Simulation summary

DFT (PBEsol) gives a Bi substitutional on Sn (site 2 of 2) in Sn3GeO8 (P2/m) (substitution level 1/6) (remark: doubtful) a net spin magnetization integrated over the cell of 0.124 Bohr magnetons and a largest on-site spin moment of 0.028 Bohr magnetons. HSE06@PBE predicts that a 4H-SiC(10-10) slab (P6_3mc) (H-capped slab of thickness 10.7 Å) has an IP of 5.6 eV. In experiments on CoPt (P4/mmm), the net moment is 1.2 μB/atom. DFT (PBE) gives L10 CoPt (P4/mmm) a magnetization M of 1.1 Bohr magnetons per atom. DFT (PBEsol) predicts that a Sr substitutional on Sc in double perovskite Ba2ScNbO6 (substitution level 1/4) has a net spin magnetization integrated over the cell of 1 Bohr magnetons and a largest on-site spin moment of 0.147 Bohr magnetons. DFT-LDA predicts that a neutral W-on-Mo antisite defect in WMoS2Te2 (P3m1) (vs. pure elements, 24 atoms/cell) (remark: doubtful: it includes the strain energy of another functional's geometry) has an E_form of 0.4 eV. DFT (r2SCAN) predicts that Sc2GeHfO7 (Cm) has a shortest interatomic distance d_min of 1.722 Å. DFT-LDA gives N substituting for C (site 2 of 6) in ZrSiC2 (P3m1) (1 in 24) (remark: doubtful) a net spin magnetization integrated over the cell of 0.000 Bohr magnetons and a largest on-site spin moment of 0.000 Bohr magnetons. SevenNet-l3i5 (machine-learned potential) predicts that Ga3Al2P4As (R3m) has a Hill-averaged shear modulus GH of 38.40 GPa, a VRH Young's modulus of 98.41 GPa, a C11 of 135.1 GPa, a C12 of 51.11 GPa, a C13 of 39.38 GPa and a C33 of 145.0 GPa. PBEsol+D3 predicts that a MgZn3S2Se2(11-20) slab (P3m1) (10.0 Å slab) has an electron affinity χ of 3.4 eV. DFT (PBEsol) gives a CuSnO2(100) slab (I4mm) (7.7 Å slab) a DOS near EF (about ±0.2 eV) of 0.506 states/eV per atom, an electron spin polarization in an energy window around EF of -36.89 % and a largest on-site spin moment of 0.319 Bohr magnetons. DFT (r2SCAN) predicts that a CsCl-type TiCo(110) slab (4.2 Å slab) (remark: doubtful: it includes the strain energy of another functional's geometry) has a γ_surf of 2.2 J/m^2. When GaP (F-43m) is measured, the ionisation energy is 5.86 eV. PBEsol+SOC predicts that a wurtzite GaP(10-10) slab (P6_3mc) (10.0 Å slab) has an IP of 5.3 eV.